RbNaNb2O6 in P4mm by DFT-PBEsol => average volume per atom 12.9 Å3/atom
Tb2NiAsP in P63/mmc by DFT-r2SCAN => average volume per atom 19.8 Å3/atom
CaCu5-type Pt5Sr by DFT-r2SCAN => average volume per atom 18.7 Å3/atom [expt.: volume 18.35 Å³/atom (diffraction)]
reedmergnerite (NaSi3BO8) by r²SCAN+rVV10 => average volume per atom 11.1 Å3/atom [expt.: volume 11.30 Å³/atom (diffraction)]
AgNaCl2 in P4/mmm, no. 123 by HSE06+D3 => average volume per atom 20.8 Å3/atom
AgLuTe2 in P2/m, no. 10 by r²SCAN+rVV10 => average volume per atom 30.1 Å3/atom
Ti2ZnMgO6 in R3, no. 146 by DFT-r2SCAN => average volume per atom 10.2 Å3/atom
Na2TlBi in Pmmn by DFT-r2SCAN => average volume per atom 28.2 Å3/atom
Heusler InMnAu2 by DFT-r2SCAN => average volume per atom 18.0 Å3/atom
Li3Pb2Cl7 in C2/m by r²SCAN+rVV10 => average volume per atom 21.3 Å3/atom
zirconium(IV) fluoride (ZrF4) in P2_1/c, no. 14 by DFT-r2SCAN => average volume per atom 12.0 Å3/atom [expt.: ZrF4 (P42/m): volume 12.04 Å³/atom (293 K, diffraction)]
YCrB4-type AlTmB4 by DFT-r2SCAN => average volume per atom 9.9 Å3/atom
Ga4Pt in P4/mmm, no. 123 by DFT-r2SCAN => average volume per atom 19.1 Å3/atom
scandium oxide hydroxide (ScO(OH)) in R3m, no. 160 by DFT-r2SCAN => average volume per atom 10.6 Å3/atom
Ga2As2Te5 in P-3m1 by r²SCAN+rVV10 => average volume per atom 29.3 Å3/atom
TiGeTe in P4/nmm by r²SCAN+rVV10 => average volume per atom 21.0 Å3/atom
SnLi in Pmma, no. 51 by r²SCAN+rVV10 => average volume per atom 20.2 Å3/atom [expt.: SnLi (P2/m): volume 20.53 Å³/atom (diffraction)]
chalcopyrite CaGeN2 by DFT-r2SCAN => average volume per atom 13.2 Å3/atom
Zn(SeCN)2 in I-4 by r²SCAN+rVV10 => average volume per atom 19.9 Å3/atom
BaGeN2 in I-42d, no. 122 by DFT-r2SCAN => average volume per atom 15.8 Å3/atom
AcKPo2 in P4/mmm, no. 123 by r²SCAN+rVV10 => average volume per atom 38.3 Å3/atom
KHf3N4 in R3m by DFT-r2SCAN => average volume per atom 13.4 Å3/atom
Sr3BiN in Pm-3m by DFT-HSE06 => average volume per atom 28.4 Å3/atom
delta-magnesium tetrahydridoborate by DFT-r2SCAN => average volume per atom 8.6 Å3/atom